Calculated properties

Crystal & Symmetry & Case & Theory & Remark & Computed electronic band gap [eV] & measured \\
\hline
C54 TiSi₂ & - & under biaxial strain of -1.6% in the (100) plane & HSEsol & - & 0.0 & unstrained TiSi2 (face-centred orthorhombic, Fddd): band gap 0 eV (a metal, no gap) \\
tetragonal Ag₂HgGeTe₄ & I4̄ & +1.5% biaxial (001) strain at constant perpendicular cell length & B1WC & doubtful: the gap is so narrow that the bands may be crossed or inverted & 0.1 & - \\
cubic CdZn₃S₄ & P4̄3m & - & HSE06 hybrid DFT & - & 3.0 & Cd0.25Zn0.75S (alloy, P63mc): band gap 3.2 eV (film, optical absorption) \\
tetragonal GaAl₂P₂Sb & I4̄m2 & - & DD-RSH-CAM & - & 1.6 & - \\
Ca3NBi & P63/mmc & on the lattice of Ca3NSb & HSE06 hybrid DFT & - & 1.0 & - \\
Pd3Ge & I4/mcm & - & HSE06 hybrid DFT & - & 0.0 & - \\
orthorhombic KAu & Cmcm & - & ωB97X & - & 3.3 & - \\
B2 IrAl & - & under biaxial strain of +0.75% in the (110) plane & r2SCAN+rVV10 & - & 0.0 & - \\
trigonal Rh₃PdGa₂ & P3̄m1 & - & optB88-vdW+SOC & - & 0.0 & - \\
tetragonal Al₅GaSn & P4/mmm & with the lattice vectors of Mg₅GaSn & OFR2 & - & 0.0 & - \\
tetragonal CaNb₂Pt₂ & I4/mmm & - & r2SCAN+SOC & - & 0.0 & - \\
monoclinic InGaBAlP₄ & Pm & - & r2SCAN+D3(BJ) & - & 0.8 & - \\
rhombohedral Ti₆NbMoC₄ & R3m & - & HSE06 hybrid DFT & - & 0.0 & - \\
HfMoS3Te & P3m1 & +1.6% biaxial strain in the (0001) plane & HSE06 hybrid DFT & - & 0.0 & - \\
orthorhombic SrBiAgSe₃ & Cmcm & - & HSE12+SOC & - & 1.1 & - \\
triclinic YCuTe₂O₈ & P1̄ & with the lattice vectors of YCuW₂O₈ & HSE06 hybrid DFT & doubtful & 1.2 & - \\
ScHf2B6 & P6/mmm & - & HSE06 hybrid DFT & - & 0.0 & - \\
monoclinic ZrGeO₄ & C2/m & - & HSE06 hybrid DFT & - & 5.7 & - \\
RbScSnBr6 & P312 & - & GGA-PBEsol & - & 2.6 & - \\
monoclinic GaAl₄As₅ & Cm & - & HSE06 hybrid DFT & - & 2.1 & - \\
rhombohedral RbIrSe₂ & R3m & - & revPBE0 & - & 2.7 & - \\
orthorhombic SnSi₃O₈ & Pmmm & with the lattice vectors of GeSi₃O₈ & HSE06 hybrid DFT & - & 6.4 & - \\
orthorhombic YSeI & Pmmn & with the lattice vectors of YSI & HSE06+D3 & - & 3.0 & - \\
ZrTiPt2Si2 & P-4m2 & -4.5% biaxial strain in the (001) plane, other dimensions held & sX-LDA & - & 1.3 & - \\